DFT results

FeIrNi2 (space group Fm-3m) / PW91 (remark: doubtful) / computed electronic band gap 0.00 eV
Hf3Nb4 (space group Fmm2, #42), uniaxial strain ε = -1.5% along [010] / LDA / computed electronic band gap 0.00 eV
ordered MoGe0.5Si1.5 (space group Aem2, #39) / LDA / computed electronic band gap 0.00 eV
NaNbS2 (space group P63/mmc, #194), (10-10) plane strained biaxially by +3% / GW (G₀W₀@PBEsol) / computed electronic band gap 0.80 eV
4H-SnS2 (space group P63mc) / GW (G₀W₀@PBE) / computed electronic band gap 1.95 eV [observed: band gap = 2.22 eV (4-layer polytype, optical absorption)]
ordered Si0.5Ge0.25Sn0.25 (space group Pmm2, #25), uniaxial strain ε = +2% along [001] / PBE0 / computed electronic band gap 1.21 eV
ordered HgS0.2Te0.8 (space group Cm, #8), lattice parameters set to Cd5STe4 values / LDA / computed electronic band gap 0.00 eV
Zn3SSe2 (space group P3m1, #156), uniaxial strain ε = -0.5% along [1-100] / GW (G₀W₀@PBE) / computed electronic band gap 2.37 eV
In2GaAsN4 (space group I-4, #82) / PBEsol / computed electronic band gap 0.16 eV
ReO3-type WO3 / HSE06 / computed electronic band gap 1.64 eV [observed: WO3 (phase not stated): band gap = 2.8 eV (indirect, approximate)]
GaB5N3P3 (space group P3m1, #156) / GFN1-xTB (tight binding) / computed electronic band gap 0.00 eV
BaCa2PbO (space group P4/mmm), +1% biaxial strain in the (100) plane, other dimensions held / PBE / computed electronic band gap 0.00 eV
NiCoPtAl3 (space group P4mm, #99) / PBEsol / computed electronic band gap 0.00 eV
ZrSi3O8 (space group R3m), at 1.5 GPa / GLLB-SC / computed electronic band gap 8.84 eV
CaS (space group Fm-3m, #225), lattice parameters set to SrS values / PBE+SOC / computed electronic band gap 2.62 eV [observed: unstrained CaS (Fm-3m): band gap = 4.43 eV (roughly, an indirect gap between Γ and X, at an unstated temperature)]
LuBiAl2O6 (space group Fm-3m), at 6 GPa / PBE0@PBE / computed electronic band gap 4.79 eV
GaAlO3 (space group R3c, #161) / HSE06 / computed electronic band gap 5.78 eV [observed: GaAlO3 (alloy, R-3c): band gap = 6.45 eV (film, XPS energy-loss onset)]
YNbO4 (space group P-4m2, #115), at 3 GPa / HSE06@PBE / computed electronic band gap 3.86 eV [observed: YNbO4 (monoclinic fergusonite, C2/c) at ambient pressure: band gap = 4.56 eV (powder, 300 K, diffuse reflectance)]
MgSnO2 (space group Imma), -3.6% uniaxial strain along [010], other dimensions held / HSE06@PBE / computed electronic band gap 2.09 eV
2H-Si0.5Ge0.5, (0001) plane strained biaxially by -0.8% / PBE / computed electronic band gap 0.43 eV [observed: Si0.5Ge0.5 (alloy, amorphous): optical gap = 1.45 eV (film, hydrogenated a-Si,Ge:H, about 50 at.% Ge, glow discharge, Tauc plot)]
ordered MoS0.5Se1.5 (space group P-6m2, #187), (0001) plane strained biaxially by -1.5% / PBEsol / computed electronic band gap 0.48 eV
Ga4P3As (space group Amm2) / PBEsol / computed electronic band gap 1.08 eV [observed: GaP0.75As0.25 (alloy, F-43m): band gap = 2.12 eV (300 K, indirect, single-crystal epitaxial film, optical measurement)]
ordered W0.5Mo0.5O3 (space group Pm, #6), (001) biaxial strain, ε∥ = +2%, ε⊥ = 0 / PBE0@PBE / computed electronic band gap 3.94 eV
GaAlNAs (space group P3m1, #156), (0001) plane strained biaxially by -3% / PBE+D3 / computed electronic band gap 0.00 eV